Computed values

Nb2N3 (Pnma) by HISS -> computed energy gap 0.00 eV
β-MoGe2 (I4/mmm), Nb substituting for Mo, 1 in 9 by r²SCAN -> near-Fermi-level density of states (DOS, window half-width ≈ 0.4 eV) 0.252 states/eV per atom
ZnSnO3 (Pnc2) by HSE -> computed largest spacing between adjacent energy levels near the Fermi level 2.688 eV, computed highest occupied to lowest unoccupied eigenvalue gap 2.688 eV [measured: ZnSnO3 (phase not stated): band gap 3.5 eV (1e+20 carriers per cm³)]
Fe2SnPb3 (Fmm2) by GGA-PBEsol -> formation energy 0.22 eV per atom
CrVO4-type InPO4, gallium substituting for indium, on 1 of 8 sublattice sites by SCAN+rVV10 -> computed largest spacing between adjacent energy levels near the Fermi level 3.244 eV, computed highest occupied to lowest unoccupied eigenvalue gap 3.244 eV [measured: undoped InPO4 (orthorhombic, Cmcm): band gap 4.5 eV]
Y2Cu3Zn4Al (P-4m2), silicon substituting for aluminum, on 1 of 4 sublattice sites by r²SCAN+SOC -> near-Fermi-level density of states (DOS, window half-width ≈ 0.4 eV) 0.490 states/eV per atom
CsIO3 (Pmn21), (110) facet, 15.0 Å thick film by HSE12s -> computed energy gap 4.80 eV [measured: bulk CsIO3 (R3m): band gap 4.2 eV (powder)]
Ti3NbFe2 (P4/mmm) by MACE-MPA-0 (machine-learned potential) -> formation energy -0.25 eV per atom
Ag2HgSnS2Se2 (Fmm2) by BEEF-vdW (remark: doubtful: it includes the strain energy of another functional's geometry) -> formation energy -0.21 eV per atom
Al3NPAs (P1) by HSE -> computed highest occupied to lowest unoccupied eigenvalue gap 0.138 eV
Sc3Zn4Al2 (C2/m) by GGA-PBEsol -> near-Fermi-level density of states (DOS, window half-width ≈ 0.2 eV) 0.690 states/eV per atom, isotropic shear modulus μ (Hill approximation) 61.65 GPa, Hill-averaged Young's modulus 149.7 GPa, Poisson's ratio νH in the Hill approximation 0.214, polycrystalline longitudinal elastic wave velocity vl 5.915 km s⁻¹, transverse wave speed cT in a polycrystalline solid 3.569 km s⁻¹
Hf3Ti3Ge2Si (P-62m), (10-10) facet, 12.1 Å thick film by HSE (remark: doubtful: it includes the strain energy of another functional's geometry) -> surface energy γ 2.42 J m-2
TaAs (P63/mmc) by GGA-PBEsol -> near-Fermi-level density of states (DOS, window half-width ≈ 0.2 eV) 0.293 states/eV per atom, ⟨vF⟩ 4.036 10⁵ m/s
TaNb9 (P4/mmm) by r²SCAN -> average volume per atom 18.0 Å³/atom
Ga6PAs5 (Pmm2), aluminum substituting for gallium (site 3 of 4), on 1 of 12 sublattice sites by evGW@r²SCAN -> computed largest spacing between adjacent energy levels near the Fermi level 1.894 eV, computed highest occupied to lowest unoccupied eigenvalue gap 1.894 eV
GaAlNAs (P2221), neutral As vacancy, 32-atom cell by HSE -> near-Fermi-level density of states (DOS, window half-width ≈ 0.4 eV) 0.119 states/eV per atom